Simulation summary

compound & space group & system & measured & method & remark & result \\
\hline
magnesium oxide (MgO$_2$) & I4$_1$/amd, tetragonal & - & - & revTPSS & - & D(E) averaged from about 0.2 eV below to about 0.2 eV above E$_F$ 1.546 states/eV per atom \\
NbMo intermetallic & Pm$\bar{3}$m, cubic & - & - & rev-vdW-DF2 & doubtful: it includes the strain energy of another functional's geometry & energy relative to the ordered Cmmm structure -39.88 meV atom⁻¹ \\
hafnium platinum silicide (HfPtSi) & F$\bar{4}$3m, cubic & - & - & PBEsol & - & calculated lowest direct bandgap 2.137 eV \\
C14 ZrOs$_2$ & - & at 4.5 GPa & ZrOs2 (P63/mmc) at ambient pressure: volume = 16.57 Å³/atom (diffraction) & r2SCAN & - & mean atomic volume 16.5 Å³ per atom \\
Ga$_2$PAs & Pmn2$_1$, orthorhombic & +0.8% uniaxial deformation along [010] & - & PBEsol & - & a 3.925 Å; b lattice parameter 7.915 Å; lattice parameter c 5.514 Å; crystallographic density D$_x$ 4.756 g/cc; average nearest-neighbour interatomic distance 2.380 Å; shortest Ga–neighbor distance in the first coordination shell 2.361 Å \\
wurtzite CdO & P63mc & - & CdO (Fm-3m): volume = 12.95 Å³/atom (diffraction) & LDA & - & mean atomic volume 15.7 Å³ per atom \\
Ga$_5$InAsSb$_5$ & Pmm2, orthorhombic & - & - & PBEsol & - & ΔE$_f$ -0.12 eV per atom \\
cadmium zinc oxide (CdZn$_6$O$_7$) & R3m, rhombohedral & - & - & LDA & - & mean atomic volume 12.0 Å³ per atom \\
CoPtPdAg & Pmmm & - & - & PBE & - & mean atomic volume 15.1 Å³ per atom \\
CdHgSe2 & P3m1 & +1.5% uniaxial strain along [1-100] & - & PBE & - & strain-induced change in total energy 0.722 meV atom⁻¹; σ$_{uniaxial}$ (tensile > 0) 0.582 GPa \\
In$_5$Ga$_2$P$_4$As$_3$ & R3m, rhombohedral & - & - & GFN1-xTB (tight binding) & - & mean atomic volume 25.5 Å³ per atom \\
argutite (GeO$_2$) & - & (001)-plane biaxial strain: +0.5% & unstrained GeO2 (rutile, P42/mnm): band gap = 4.6 eV (single crystal, spectroscopic ellipsometry) & HSE06@PBE & - & calculated lowest direct bandgap 2.919 eV \\
hafnium tantalum niobium carbide (HfTa$_2$NbC$_4$) & I4/mmm, tetragonal & - & - & PBEsol & - & D(E) averaged from about 0.2 eV below to about 0.2 eV above E$_F$ 0.286 states/eV per atom \\
Rb3CrF6 & I4/mmm & - & - & PBE & - & calculated band gap 2.11 eV \\
yttrium gallium aluminum nitride (YGaAl$_2$N$_4$) & P$\bar{4}$2m, tetragonal & under +1.8% shear between [110] and [001] & - & TPSS & - & electron effective mass m* 0.23 m_0 \\
V$_3$PdCu$_3$Mg intermetallic & P4mm, tetragonal & in the V$_3$PdCu$_3$Zn lattice & - & LDA & - & D(E) averaged from about 0.2 eV below to about 0.2 eV above E$_F$ 0.568 states/eV per atom \\